Computed values

rhombohedral Na3MgSbTe [R3m]
functional: an optimally tuned hybrid (PBE-based, with a spin-orbit correction)
computed smallest vertical gap minus fundamental gap at the optimally tuned hybrid level: 0.00 eV

tetragonal MnSe [P4/nmm]
functional: r2SCAN+rVV10
mean atomic volume: 23.1 Å³/atom
observed: MnSe (P63mc): volume 24.70 Å³/atom (diffraction)

tetragonal KCoO2 [I-42d]
functional: DFT-HSE06
electronic band gap at the HSE06 level: 2.75 eV

orthorhombic Ta2WSi6 [C222]
functional: DFT-r2SCAN
calculated density: 9.39 g cm⁻³
energy above the convex hull of competing phases: 30 meV per atom
cohesion energy: 6.15 eV atom⁻¹
N(EF): 0.25 per eV per atom

LaZn4 [I4/mmm]
functional: DFT-PBE
calculated density: 6.69 g cm⁻³
cohesion energy: 2.06 eV atom⁻¹
N(EF): 0.74 per eV per atom

triclinic Gd3AuO6 [P-1]
functional: DFT-PBE
calculated density: 8.81 g cm⁻³
energy above the convex hull of competing phases: -14 meV per atom
cohesion energy: 5.95 eV atom⁻¹

hexagonal CsKFe4O7 [P63mc]
functional: DFT-HSE06
mean atomic volume: 15.6 Å³/atom

Sr3TiO5 [P4/mmm]
functional: DFT-HSE06
computed smallest direct gap: 3.54 eV

monoclinic SrLaFe2O6 [C2/m]
functional: r2SCAN+U
computed energy band gap: 0.00 eV

Ca2LuF7 [Cmme]
functional: DFT-r2SCAN
mean atomic volume: 13.1 Å³/atom

hexagonal Mn7Pd6Ge5 [P-62m]
functional: DFT-r2SCAN
E_form: -0.37 eV atom⁻¹

rhombohedral Pt2InSe3 [R-3m]
functional: DFT-r2SCAN
E_form: -0.48 eV atom⁻¹

hexagonal RbMg(CO3)F [P-6c2]
functional: DFT-HSE06
E_form: -2.33 eV atom⁻¹

cubic perovskite RbBeF3
functional: DFT-r2SCAN
mean atomic volume: 11.0 Å³/atom

tetragonal Rb2KCdF5 [P4/mmm]
functional: PBE0
E_form: -2.64 eV atom⁻¹

mixed-valence perovskite CsAuI3
functional: r2SCAN+rVV10
bulk modulus K: 16 GPa

orthorhombic ScPt2Ge [Cmcm]
functional: DFT-r2SCAN
mean atomic volume: 16.6 Å³/atom

NaMn4O8 [C2/m]
functional: DFT-r2SCAN
E_form: -2.03 eV atom⁻¹

K3CrO8 [I-42m]
functional: DFT-PBE
largest atomic magnetic moment: 0.95 μ_B
μ_0M_s: 0.00 T
energy change from FM to the most stable non-FM ordering: 0.0 meV per magnetic atom

monoclinic CaB2O4 [P21]
functional: DFT-r2SCAN
calculated density: 3.32 g cm⁻³
energy above the convex hull of competing phases: 43 meV per atom
cohesion energy: 6.58 eV atom⁻¹
observed: CaB2O4 (calciborite, Pccn): density 2.885 g/cm³ (X-ray density)

monoclinic Cd2CoFeO6 [P21/c]
functional: r2SCAN+U
net spin moment: 0.70 μB/atom

hexagonal WNiP [P-62m]
functional: DFT-PBE
net spin moment: 0.00 μB/atom

wurtzite MgS [P63mc]
functional: DFT-PBE
computed smallest direct gap: 3.38 eV

rhombohedral TiNi2ZnSb2 [R3m]
functional: DFT-r2SCAN
mean atomic volume: 17.1 Å³/atom

PtAu7In2 [Cmmm], no spin
functional: DFT-r2SCAN
bulk modulus K: 145 GPa

LaPd3O4 [Pm-3n]
functional: DFT-PBE
E_form: -1.35 eV atom⁻¹

hexagonal KSnBi [P63mc]
functional: r2SCAN+rVV10
mean atomic volume: 38.0 Å³/atom

CsTlCd2Br6 [Fm-3m]
functional: HSEsol
computed energy band gap: 1.85 eV

monoclinic K3BP2 [C2/c]
functional: DFT-HSE06
computed energy band gap: 2.35 eV

tetragonal SrIn2Se4 [I422]
functional: DD-r2SCANH with spin-orbit coupling
computed energy band gap: 3.04 eV

cubic CaLu2O4 [Fd-3m]
functional: DD-r2SCANH with spin-orbit coupling
computed energy band gap: 6.73 eV

Sc3VH11 [P4/mmm]
functional: DFT-r2SCAN
E_form: -0.41 eV atom⁻¹